Computed values

Ti3Ag (space group Pm-3m); DFT (PBE); mean atomic volume: 17.1 Å³ per atom; vs expt.: Ti3Ag (P4/mmm): volume 17.31 Å³/atom (diffraction)
rock-salt ClLi (space group Fm3̄m), +2% uniaxial strain along [111], other dimensions held; DFT (r2SCAN) (remark: doubtful); lowest zone-centre optic mode frequency (negative when imaginary): 86.69 cm-1
FeNiPt₂ (space group P4/mmm), +1.5% shear strain between [100] and [001]; optB86b-vdW; DOS near E_F (about ±0.2 eV): 0.903 states/eV per atom; Fermi velocity averaged over the Fermi surface: 3.383 10⁵ m/s; spin polarisation near the Fermi level: -54.09 %; highest spin moment of any atom: 3.104 μ_B; E_strained − E_unstrained: 1.116 meV atom⁻¹; τ: 1.771 GPa
ordered CsCuCl₁.₅I₁.₅ (space group Cm); DFT (PBE); mean atomic volume: 36.2 Å³ per atom
AlAsGa₂P₂ (space group P3m1); PET-MAD-S 1.6 (machine-learned potential); ΔH_f: -0.56 eV per atom
ordered ScIn₀.₅Ga₀.₅O₃ (space group R3), R3 order with 62% unlike pairs; DFT (PBE); relative energy taking the R3 atomic ordering with 100% unlike-species pairs as zero: 0.994 meV atom⁻¹
CoPtCuNi (space group P4mm), on the lattice of CoPtPdNi; WC; DOS near E_F (about ±0.2 eV): 1.101 states/eV per atom; Fermi velocity averaged over the Fermi surface: 2.834 10⁵ m/s; spin polarisation near the Fermi level: -58.09 %; highest spin moment of any atom: 1.865 μ_B
MgAl2HfO6 (space group P4/mmm); DFT (LDA); theoretical band gap: 2.19 eV
ReMoS4 (space group P-3m1); PBE+D3(BJ); mean atomic volume: 17.1 Å³ per atom
ordered Sn₀.₅Ge₂.₅N₄ (space group Pm), +2.4% biaxial strain in the (001) plane, other dimensions held; PET-OMat-S (machine-learned potential); E_strained − E_unstrained: 15.90 meV atom⁻¹; average in-plane stress (tensile positive): 7.617 GPa
O₆RuSr₂Ti (space group P4/mmm); DFT (LDA); DOS near E_F (about ±0.2 eV): 0.348 states/eV per atom
ordered Sn₀.₁Si₀.₄Ge₀.₅ (space group R3m), -1.5% biaxial strain in the (0001) plane; DFT (PBEsol); strain perpendicular to the (0001) plane: 0.733 %
β-In2Se3 (space group R-3m); PBE+D3(BJ); modulus of rigidity (Hill average): 21.34 GPa; Hill-averaged Young's modulus: 54.38 GPa; elastic tensor component C11: 97.23 GPa; elastic tensor component C12: 35.54 GPa; elastic tensor component C13: 22.42 GPa; elastic tensor component C33: 42.41 GPa
HfMn (space group Pm3̄m); DFT (PBE); elastic tensor component C12: 96.44 GPa; elastic tensor component C44: 52.74 GPa; highest spin moment of any atom: 0.942 μ_B; ν_H: 0.317; isotropic aggregate V_P: 4.454 km s⁻¹; transverse sound velocity v_t of the polycrystalline aggregate: 2.307 km s⁻¹
AuPd₄Zn₂Zr (space group R3̄m); SevenNet-l3i5 (machine-learned potential); ΔH_f: -0.53 eV per atom
Ti2Pt3Se10 (space group P-3m1), -1.2% biaxial strain in the (0001) plane; GFN1-xTB (tight binding); DOS near E_F (about ±0.4 eV): 0.848 states/eV per atom; E_strained − E_unstrained: 1.509 meV atom⁻¹; average in-plane stress (tensile positive): -0.890 GPa